CoCuNi2 (P4/mmm)
functional: PBEsol+DMFT
max. long-lived d moment (PM state): 1.070 μB
largest instantaneous d-electron local moment: 1.674 μB
quasiparticle mass renormalization: 2.437

Ca3Pd2As4 (C2/m), (001) surface, 16.1 Å film
functional: DFT-r2SCAN
theoretical electronic band gap: 0.00 eV

Ta3MoC2 (P3m1), neutral C interstitial, 24-atom cell, from the pure elements
functional: DFT-r2SCAN
formation energy: 0.05 eV

Fe2NiPt2V (I4mm)
functional: DFT-PBEsol
total magnetic moment per atom: 1.02 μ_B/atom

AgCu3, thin film exposing the (110) face, ~8 Å thick ({100} of the parent cubic lattice), outermost Ag replaced by Pt
functional: DFT-PBEsol
theoretical electronic band gap: 0.00 eV

CrS2 (R3m), Cl dopant on a S site (Cl_S) (site 1 of 2), substituted fraction x = 1/32
functional: DFT (LDA)
remark: doubtful: it includes the strain energy of another functional's geometry
substitution energy: 0.73 eV

In3AlP4 (R-3m), (11-20) surface, 9.5 Å film
functional: DFT-HSE06
remark: doubtful: it includes the strain energy of another functional's geometry
E_surf: 0.52 J/m^2

3R-AgInO2, Hf dopant on an Ag site (Hf_Ag), substituted fraction x = 1/7
functional: DFT-r2SCAN
remark: doubtful: differences from other cells or methods may come from unequal k-meshes, smearings or other settings
maximum site-projected spin moment: 0.115 μB

Ba2Ga3Ge4In (P-4m2)
functional: DFT (LDA)
mean density of states in a window of roughly ±0.4 eV centred on EF: 0.380 states/eV per atom

Hg3Se2Te (Pm)
functional: PET-OMat-S+D3(BJ) (machine-learned potential)
frequency of the highest optical mode at Γ in the computed cell: 167.2 cm^-1
mixing energy relative to HgSe and HgTe in the R3m structure: 6.179 meV/atom

La3O3Sb (P-1)
functional: HSE12s
theoretical maximum gap around the Fermi energy: 1.250 eV
theoretical HOMO-LUMO gap: 1.250 eV

MoN3Y (Ama2)
functional: DFT-PBEsol
average volume per atom: 14.3 Å3/atom

PbO (P63mc)
functional: HISS
theoretical direct band gap: 3.182 eV
hole effective mass mh* harmonically averaged over directions: 1.101 m₀
lab value: PbO (P4/nmm): smallest direct gap = 2.84 eV (300 K, optical absorption)

beta-Ga2O3, Zr dopant on a Ga site (Zr_Ga) (4-fold site), substituted fraction x = 1/12
functional: r²SCAN+D3(BJ)-ATM
substitution energy: -1.25 eV

CsFeS2O8 (P-3)
functional: r²SCAN+rVV10
remark: not the ground state
maximum site-projected spin moment: 4.120 μB

Gd2S3-type O3Y2
functional: r²SCAN+rVV10
theoretical electronic band gap: 3.24 eV
lab value: O3Y2 (Ia-3): band gap = 5.6 eV (approximate)

AgS2Y (C2/m)
functional: PET-OMAD-S+D3(BJ) (machine-learned potential)
remark: without LO-TO splitting
top zone-centre optical mode: 331 cm^-1

Ti5Pt4Pd (P4/mmm), neutral Ti vacancy (site 2 of 3), 40-atom cell
functional: r²SCAN+SOC
mean density of states in a window of roughly ±0.4 eV centred on EF: 0.995 states/eV per atom

CdH3I3S (P1), freestanding sheet, 2 layers thick
functional: r²SCAN+D3(BJ)
me*: 0.42 m₀

AuBa2F2Te2 (P-4m2), neutral Ba monovacancy (V_Ba), relative to the pure elements, supercell of 28 atoms
functional: DFT-HSE06
remark: doubtful: it includes the strain energy of another functional's geometry
formation energy: 6.01 eV

La2Mg3Pd2(100) surface (C2/m), 4.8 Å slab
functional: DFT-HSE06
remark: doubtful: it includes the strain energy of another functional's geometry
E_surf: 0.96 J/m^2

Al3As2InN2(11-20) surface (P3m1), 5.5 Å slab
functional: DFT-PBEsol
E_vac − E_VBM: 5.12 eV

Ag4CaGa2Zn(10-10) surface (R-3m), 5.1 Å slab
functional: DFT-r2SCAN
remark: doubtful: it includes the strain energy of another functional's geometry
E_surf: 0.67 J/m^2

Au2Sn(101) surface (I4/mmm), 13.6 Å slab
functional: DFT-r2SCAN
mean nearest-neighbor separation: 2.788 Å
slab thickness between the outermost nuclei: 12.26 Å
minimum interatomic distance: 2.753 Å

AsNbNi(100) surface (Pnma), 12.5 Å slab
functional: TM
theoretical electronic band gap: 0.00 eV

monoclinic AlNbO4, Sn dopant on a Nb site (Sn_Nb), 25% Sn-doped
functional: DFT-r2SCAN
cell spin magnetic moment: 1 μB
maximum site-projected spin moment: 0.679 μB

CaO4S (I4_1/a)
functional: DFT (LDA)
theoretical maximum gap around the Fermi energy: 6.004 eV
theoretical HOMO-LUMO gap: 6.004 eV

TiVW (P4/nmm), (100) surface, 10.8 Å film
functional: MVS
mean density of states in a window of roughly ±0.2 eV centred on EF: 1.124 states/eV per atom

RbLiSnF6 (P312)
functional: SevenNet-l3i5 (machine-learned potential)
elastic stiffness coefficient c44: 12.86 GPa
Poisson's ratio (Hill): 0.296
polycrystalline longitudinal sound velocity: 3.516 km s⁻¹
speed of sound (shear waves, polycrystal): 1.892 km s⁻¹
θD from the mean sound velocity: 241.6 K

Ir3O8W (Immm)
functional: OFR2
mean density of states in a window of roughly ±0.4 eV centred on EF: 0.439 states/eV per atom

AgAlS2 (P3m1), Hg dopant on an Ag site (Hg_Ag), substituted fraction x = 1/9
functional: DFT-PBEsol
substitution energy: 0.81 eV

MgO2Zn(100) surface (P-4m2), 8.1 Å slab
functional: DFT-HSE06
mean nearest-neighbor separation: 1.921 Å
slab thickness between the outermost nuclei: 6.457 Å
minimum interatomic distance: 1.860 Å